Computed values

Crystal, Symmetry, Case, experimental value, Functional, Remark, Result
SrAu4In, F-43m, "K substituting for Sr, 25% K", -, BEEF-vdW, -, density of states within about 0.4 eV of the Fermi level 0.497 states/eV per atom
Zr₄CoPd (101) surface, "P4/mcc, No. 124", film thickness 8.2 Å, -, LDA, doubtful: it includes the strain energy of another functional's geometry, surface energy 2.17 J/m2
ZnAl₅S₈, "I4̄m2, No. 119", "neutral Al vacancy (4-fold site), vs. pure elements, 28 atoms/cell", -, vdW-DF2, doubtful: it includes the strain energy of another functional's geometry, defect formation energy 0.15 eV
BaSbAs, "P2₁/m, No. 11", -, -, PET-MAD-S 1.6 (machine-learned potential), -, lowest optical phonon at the zone centre (negative if imaginary) 46.04 cm⁻¹
TiCoSi₄, "R3̄m, No. 166", -, -, PBEsol, -, calculated band gap 0.00 eV
Ca₆YSe₈, "I4/mmm, No. 139", "Cd on the Ca site, site fraction 1/12", -, HSE06, -, substitution energy 3.37 eV
Ga₄NAs₂Sb, "I4̄, No. 82", "P on the N site, site fraction 1/4", -, PBEsol, -, substitution energy -0.32 eV
Pt₆Cu₅, "P1, No. 1", -, -, r2SCAN, -, lattice constant a 4.676 Å; lattice constant b 5.996 Å; lattice constant c 6.006 Å
YScSe₂, "P4/mmm, No. 123", "Te on the Se site (next to 2 Sc and 4 Y), site fraction 1/16", -, SOGGA, -, substitution energy 1.30 eV
SrAu₄CuGa₂ (101̄0) surface, "R3̄m, No. 166", film thickness 5.1 Å, -, HSE06, -, calculated band gap 0.00 eV
Mg₂Hg₄S₂Te₃Se, "Cm, No. 8", -, -, LDA, doubtful: it includes the strain energy of another functional's geometry, energy of formation -0.54 eV/atom
TaPt₂, "Cmcm, No. 63", -, volume = 15.90 Å³/atom (diffraction), r2SCAN, -, volume 16.1 Å³/atom
Ga₄AlIn₃As₆Sb₂, "Cm, No. 8", -, -, HSE06, -, calculated band gap 0.56 eV
Cu₃Sn, "I4/mmm, No. 139", "Au on the Cu site (site 2 of 2), site fraction 1/24", -, MACE-MPA-0 (machine-learned potential), -, substitution energy 0.01 eV
Mg2Pt4AlSi3, P-4m2, "neutral Pt-on-Mg antisite, 40-atom cell, from the pure elements", -, PBEsol, -, defect formation energy 0.62 eV
Ba2Ga3Sn, Pmm2, "Zn substituting for Sn, 1 in 4", -, HSEsol, -, density of states within about 0.4 eV of the Fermi level 0.421 states/eV per atom